Computed values

TiSnS₄ [Imma] was studied in r²SCAN, where its a-axis length equals 6.982 Å, its length of lattice vector b equals 7.333 Å, its lattice constant c equals 10.29 Å, its volumetric mass density equals 3.718 g/cm3, its mean nearest-neighbour distance equals 2.473 Å and its minimum interatomic distance equals 2.438 Å.
A neutral vacant Hf site in HfTaC₂ [R-3m] (28-atom simulation cell, with respect to the elemental phases) was studied in PET-OMat-S (machine-learned potential), where its E_form equals 5.78 eV.
A neutral vacant P site in TbRu₄P₁₂ [Im-3] (34-atom simulation cell, with respect to the elemental phases) was studied in SevenNet-0 (machine-learned potential), where its E_form equals 1.25 eV.
The (010) surface of Ba2InPbP [P21/m] (4.7 Å film) was studied in GGA-PBEsol, where its VBM depth below vacuum equals 2.56 eV.
Within HSE06+D3(BJ), BiInSb2Te6 [P1] is found to have a theoretical maximum gap around the Fermi energy of 0.284 eV and a theoretical energy gap between occupied and unoccupied states of 0.284 eV.
Within r²SCAN, a (111) film of CoPt3 (about 11 Å thick) is found to have a near-Fermi-level density of states (DOS, window half-width ≈ 0.2 eV) of 0.791 states/eV per atom, a spin polarization near the Fermi level of -11.73 % and a highest spin magnetic moment among all atomic sites of 2.292 μ_B.
Within MACE-MPA-0 (machine-learned potential), a neutral vacant Ga site (site 1 of 7) in Ga₇BAs₄Sb₄ [P1] (32-atom simulation cell, with respect to the elemental phases) is found to have an E_form of 1.00 eV.
A neutral Zn vacancy (site 5 of 7) in MgZn7S5Se3 [Cm] (32-atom cell, from the pure elements) was studied in GGA-PBEsol, where its E_form equals 3.74 eV.
A neutral In self-interstitial in Mg₁₄InBi [P-6m2] (simulation box of 48 atoms) was studied in r²SCAN, where its near-Fermi-level density of states (DOS, window half-width ≈ 0.4 eV) equals 0.399 states/eV per atom.
In experiments on BaO (Fm-3m), the shear modulus is 36 GPa (298 K), the C11 is 125.7 GPa (single crystal, 293 K, ultrasonic), the C12 is 48.1 GPa (single crystal, 293 K, ultrasonic), the C44 is 34 GPa (NaCl structure) and the Poisson's ratio is 0.297 (isotropic average of measured elastic constants). rocksalt BaO [Fm-3m] was studied in DFT-LDA, where its Voigt–Reuss–Hill shear modulus equals 39.63 GPa, its Hill-averaged Young's modulus equals 103.1 GPa, its single-crystal elastic constant C11 equals 153.5 GPa, its single-crystal elastic constant C12 equals 52.56 GPa, its single-crystal elastic constant C44 equals 33.68 GPa and its Poisson's ratio ν_H in the Hill approximation equals 0.301.
Sb on the Zn site (site 1 of 2) in CdZn₃S₄ [P-4m2] (on 1 of 12 sublattice sites) was studied in PET-OMat-S (machine-learned potential), where its ΔE_sub equals 3.02 eV.
Within r2SCAN+D3(BJ), Mg₂La₄HgSn [Pmmm] is found to have an E_form of -0.44 eV atom⁻¹.
Li on the Ag site in Sc₄AgCu₂Ga [R-3m] (on 1 of 4 sublattice sites) was studied in GGA-PBEsol, where its ΔE_sub equals 0.91 eV.
CsKSeF₆ [P312] was studied in PBEsol+D3, where its theoretical maximum gap around the Fermi energy equals 4.319 eV and its theoretical energy gap between occupied and unoccupied states equals 4.319 eV.
Rb₂ZrCl₄Br₂ [C2/m] was studied in optPBE-vdW (remark: doubtful), where its m_h* (harmonic average over directions) equals 2.973 mₑ.
Within r²SCAN, InGa5Al2N2P6 [Cm] is found to have a ⟨d_NN⟩ for Ga of 2.124 Å and a ⟨d_NN⟩ for In of 2.453 Å.